First-principles data

SevenNet-l3i5+D3(BJ) (machine-learned potential) run on BiNO2F6 (#65), pressurized to 1.5 GPa (remark: without LO-TO splitting) finished: highest zone-center phonon frequency = 2497 cm-1
PET-OMat-S (machine-learned potential) run on TiNi5 (#65) (remark: without LO-TO splitting) finished: highest zone-center phonon frequency = 273 cm-1
r2SCAN+D3(BJ)-ATM run on layered perovskite strontium orthotitanate, [110], [001] shear strain component = +2.4% (remark: without LO-TO splitting) finished: highest zone-center phonon frequency = 569 cm-1; vs measured: unstrained Sr2TiO4 (I4/mmm): highest zone-centre phonon 578 cm⁻¹ (powder, Raman)
PET-OMat-S (machine-learned potential) run on Ba2LaRuO6 (P-1), at 16 GPa (remark: not the ground state; without LO-TO splitting) finished: highest zone-center phonon frequency = 798 cm-1
HISS+SOC run on Ti2Se (#194) (remark: without LO-TO splitting) finished: highest zone-center phonon frequency = 360 cm-1
PET-OMAD-S+D3(BJ) (machine-learned potential) run on LiLa2NbO6 (#14) (remark: without LO-TO splitting) finished: highest zone-center phonon frequency = 681 cm-1
DFT-PBEsol run on MgSc2SiO6 (#148) (remark: without LO-TO splitting) finished: highest zone-center phonon frequency = 740 cm-1
DFT-r2SCAN run on Rb2ZnGeSe4 (I-42m), -3% biaxial strain in the (100) plane, other dimensions held (remark: without LO-TO splitting) finished: highest zone-center phonon frequency = 291 cm-1
r2SCAN+D3(BJ) run on sodium stannate (Na2SnO3) (#15) (remark: without LO-TO splitting) finished: highest zone-center phonon frequency = 700 cm-1
PET-MAD-S 1.6 (machine-learned potential) run on PbCd3Se2Te2 (#38) (remark: without LO-TO splitting) finished: highest zone-center phonon frequency = 187 cm-1
HSE06+D3 run on HP1-silicon disulfide (#14) (remark: without LO-TO splitting) finished: highest zone-center phonon frequency = 617 cm-1; vs measured: SiS2 (bulk chain structure of edge-sharing tetrahedra, Ibam): highest zone-centre phonon 630 cm⁻¹ (Raman)
HSE06+D3(BJ) run on ZnAsS3 (#12), using the ZnPS3 cell parameters (remark: without LO-TO splitting) finished: highest zone-center phonon frequency = 468 cm-1
DFT-r2SCAN run on B4P3Sb (Amm2), +1.5% uniaxial strain along [001] (remark: without LO-TO splitting) finished: highest zone-center phonon frequency = 784 cm-1
DFT-PBEsol run on LaAuSeTe (#166), using the LaAgSeTe cell parameters (remark: without LO-TO splitting) finished: highest zone-center phonon frequency = 170 cm-1
DFT-PBEsol run on tantalum phosphide (TaP) (#63) (remark: without LO-TO splitting) finished: highest zone-center phonon frequency = 430 cm-1; vs measured: TaP (I41md): highest zone-centre phonon 411 cm⁻¹ (single crystal, Raman at room temperature)
DFT-PBEsol run on Ag2CdGeSe2S2 (P1) (remark: without LO-TO splitting) finished: highest zone-center phonon frequency = 348 cm-1
DFT-r2SCAN run on TlPS2TeSe (#1) (remark: without LO-TO splitting) finished: highest zone-center phonon frequency = 521 cm-1
r2SCAN+D3(BJ) run on Fr2CsBiH2F4 (I4/mmm) (remark: without LO-TO splitting) finished: highest zone-center phonon frequency = 1292 cm-1
PET-OMAD-S (machine-learned potential) run on CuAl4Si (#166) (remark: without LO-TO splitting) finished: highest zone-center phonon frequency = 335 cm-1
PET-OMat-S (machine-learned potential) run on MnWB4 (Immm) (remark: without LO-TO splitting) finished: highest zone-center phonon frequency = 859 cm-1
DFT-PBEsol run on CdHfN2 (#166), (0001) plane strained biaxially by -1.6% (remark: without LO-TO splitting) finished: highest zone-center phonon frequency = 615 cm-1
GFN1-xTB (tight binding) run on wurtzite beryllium telluride, pressurized to 1 GPa (remark: without LO-TO splitting) finished: highest zone-center phonon frequency = 662 cm-1; vs measured: BeTe (F-43m): highest zone-centre phonon 461 cm⁻¹ (film, Raman scattering)
DFT (LDA) run on VGaF6 (R-3), +2.25% biaxial strain in the (0001) plane, other dimensions held (remark: doubtful: it relaxed to a cell whose proportions differ from the given one's by over 8%; without LO-TO splitting) finished: highest zone-center phonon frequency = 613 cm-1
Stillinger-Weber (force field) run on CdHgSTe (#25), (001) plane strained biaxially by +1.6% (remark: without LO-TO splitting) finished: highest zone-center phonon frequency = 363 cm-1
DFT-PBEsol run on Cu5Ga (Cmmm), +1% biaxial strain in the (001) plane (remark: without LO-TO splitting) finished: highest zone-center phonon frequency = 239 cm-1
DFT-PBEsol run on MgAgVO4 (#82) (remark: without LO-TO splitting) finished: highest zone-center phonon frequency = 840 cm-1
PET-OMAD-S (machine-learned potential) run on GaAlAsSb (#156) (remark: without LO-TO splitting) finished: highest zone-center phonon frequency = 348 cm-1
PET-OMat-S (machine-learned potential) run on SrZrCu2 (#123) (remark: without LO-TO splitting) finished: highest zone-center phonon frequency = 159 cm-1
MACE-MPA-0 (machine-learned potential) run on Ta2Si (I4/mcm), +2.4% uniaxial strain along [100], other dimensions held (remark: without LO-TO splitting) finished: highest zone-center phonon frequency = 348 cm-1
rigid-ion Morse (force field) run on nickel metasilicate (NiSiO3) (#148) (remark: without LO-TO splitting) finished: highest zone-center phonon frequency = 925 cm-1
DFT-HSE06 run on Cu2Te2Se (#12), using the Ag2Te2Se cell parameters (remark: without LO-TO splitting) finished: highest zone-center phonon frequency = 155 cm-1
DFT-r2SCAN run on Hf2RuN3 (Immm), on the lattice of Hf2NbN3 (remark: without LO-TO splitting) finished: highest zone-center phonon frequency = 591 cm-1